DFT results

With LAK, we obtain for GaB4As3Sb2 (R3m) (remark: doubtful: it includes the strain energy of another functional's geometry) a formation energy per atom of 0.2 eV per atom.
With AFQMC, we obtain for PbSiO3 (Pm-3m) a volume per atom of 10 Å^3/atom. Experimentally, PbSiO3 (P2/c) has a volume of 14.93 Å³/atom (diffraction).